First-principles data

Ba2CaWO6 (space group Fm-3m, no. 225) was studied in HISS+SOC, where its theoretical smallest valence-to-conduction band gap at the same k-point equals 5.067 eV. In experiments on Ba2CaWO6 (I4/m), the optical gap is 3.6 eV (at room temperature, from the onset of optical absorption).